Simulation summary

formula & symmetry & system & method & result & lab value \\
\hline
C$_{4}$H$_{5}$IN$_{2}$O & #2 & -4.5% biaxial strain in the (010) plane & HSE06+D3 & volume 11.5 Å³ per atom & unstrained C4H5IN2O (P-1): volume 12.42 Å³/atom (296 K, diffraction) \\
Pb$_{5}$GeO$_{8}$ & #2 & +2% biaxial strain in the (001) plane & r²SCAN+rVV10 & computed band gap 2.48 eV & - \\